- LiNbO3-type lithium metatantalate: vdW-DF2 V/N 11.3 Å³/atom; vs measured: volume = 10.56 Å³/atom (diffraction)
- NbW2S6, sheet: DFT (r2SCAN) electron work function 5.93 eV
- ordered MgBr1.5Cl0.5, atomically thin sheet: WC (remark: doubtful: it includes the strain energy of another functional's geometry) enthalpy of mixing from the two-dimensional end members MgCl2 and MgBr2 of the same structure type 11.88 meV atom⁻¹
- ordered Cd0.75Zn0.25S [P-43m], neutral cadmium monovacancy (V_Cd), pure-element reservoirs, 32-atom supercell: DFT (PBE) defect formation energy 3.91 eV
- Au5 Sb1 [R32]: DFT (LDA) near-Fermi-level density of states (DOS, window half-width ≈ 0.4 eV) 0.281 states/eV per atom
- cotunnite-type barium diiodide, (010)-oriented surface, slab thickness = 10.9 Å: optB88-vdW (remark: doubtful: it includes the strain energy of another functional's geometry) surface energy per unit area 0.31 J/m²
- Mo1 Nb1 Se4 [P-6m2]: DFT (LDA) near-Fermi-level density of states (DOS, window half-width ≈ 0.4 eV) 0.416 states/eV per atom
- cubic gallium mononitride: DFT (PBE) V/N 11.8 Å³/atom; vs measured: GaN (P63mc): volume = 11.52 Å³/atom (diffraction)
- ordered Ge0.8Si0.2 [I-4m2], manganese substituting for silicon (Mn_Si), on 1 of 6 sublattice sites: DFT (LDA) total magnetic moment per cell 3 μ_B, maximum local spin moment 3.507 μ_B
- ordered PbHf0.5Ti0.5O3 [Amm2], neutral lead monovacancy (V_Pb), simulation box of 30 atoms: DFT (PBEsol) average nearest-neighbor outward relaxation at the defect site 0.284 angstrom, max. displacement of host atoms 0.355 angstrom
- h-MgO [P63/mmc]: DFT (LDA) calculated direct band gap 3.182 eV; vs measured: MgO (Fm-3m): band gap = 7.7 eV (direct, optical)
- Ir1 Ru1 [P-6m2], iron substituting for ruthenium (Fe_Ru), dopant: Fe, 5.56%: DFT (PBEsol) near-Fermi-level density of states (DOS, window half-width ≈ 0.4 eV) 0.954 states/eV per atom, spin polarization around the Fermi energy 1.58 %, total magnetic moment per cell 2.72 μ_B, maximum local spin moment 2.349 μ_B
- wurtzite indium mononitride, (10-10)-oriented surface, slab thickness = 6.1 Å: hybrid DFT (HSE06) calculated direct band gap 1.364 eV; vs measured: bulk InN (P63mc): band gap = 0.7 eV (300 K, direct)
- Pt1 S2 Se2 Zr1 [Pm]: r2SCAN+D3(BJ) V/N 22.0 Å³/atom
- Ni2InSb [Pmn21], (100) surface, 3.8 Å film: DFT (LDA) near-Fermi-level density of states (DOS, window half-width ≈ 0.2 eV) 1.017 states/eV per atom
- molybdenum diarsenide (MoAs2) [C2/m], (100)-oriented surface, slab thickness = 7.9 Å: DFT (r2SCAN) near-Fermi-level density of states (DOS, window half-width ≈ 0.2 eV) 0.611 states/eV per atom